DFT results

1. HfTa2NbC4 (C2/m), (010) surface, 7.9 Å film: GGA-PBEsol E_vac − E_F 3.8 eV
2. LaSn2 (Cmmm), (100) surface, 6.8 Å film: GGA-PBEsol average nearest-neighbor distance ⟨d_NN⟩ 3.217 Å, slab thickness between the outermost nuclei 4.892 Å, shortest interatomic distance 3.175 Å
3. BiNbO₄ (Pnna, No. 52): GGA-PBE calculated widest DOS gap near the Fermi level E_F 3.053 eV, calculated energy gap between occupied and unoccupied states 3.053 eV [measured: band gap = 3.08 eV (powder, diffuse reflectance)]
4. Hf₂CN (R-3m, No. 166): GGA-PBEsol DOS near E_F (about ±0.4 eV) 0.212 states/eV per atom
5. TiSn₂NbS₈ (P3m1, No. 156), As(S) defect (site 2 of 8), with 12.5% arsenic: PBE+D3(BJ) DOS near E_F (about ±0.4 eV) 0.341 states/eV per atom
6. bcc Fe (Im-3m), (111) surface, 5.6 Å film: WC net magnetization 2.3 μB/atom
7. Na2Li2Ta3NbO12 (R3): GGA-PBE calculated E_gap 3.4 eV
8. YNi₂B₂C (I4/mmm, No. 139): LDA calculated E_gap 0.0 eV [measured: band gap = 0 eV (a metal, no gap)]
9. AuCuSn₂(100) slab (Pnnm, No. 58), film thickness 10.5 Å: PBE+D3 (remark: doubtful) DOS near E_F (about ±0.2 eV) 0.443 states/eV per atom
10. 3R-MoSe2 (R3m), sheet, 5 layers: r2SCAN+rVV10 calculated E_gap 0.8 eV [measured: MoSe2 (3-layer polytype, R3m): optical gap = 1.51 eV (nanostructure, 2 layers, photoluminescence)]
11. cubic BAs (F-43m), (110) surface, 20.4 Å film: LDA EA 4.9 eV
12. HfIrSi2 (Pmn21), (110) surface, 9.9 Å film: GGA-PBE E_vac − E_F 4.7 eV
13. AuBr (P42/ncm), sheet, 2 layers: PBE+D3(BJ) ionization energy 5.3 eV
14. pyrite-type PdSe₂(010) slab, film thickness 12.5 Å: r²SCAN (remark: doubtful) DOS near E_F (about ±0.2 eV) 0.454 states/eV per atom
15. CuSnO2 (P4mm), sheet, 3 layers: PBE+D3 energy of cleavage 0.5 J m-2
16. WMo₂Si₆(001) slab (C222, No. 21), film thickness 6.6 Å: GGA-PBEsol E_vac − E_F 4.3 eV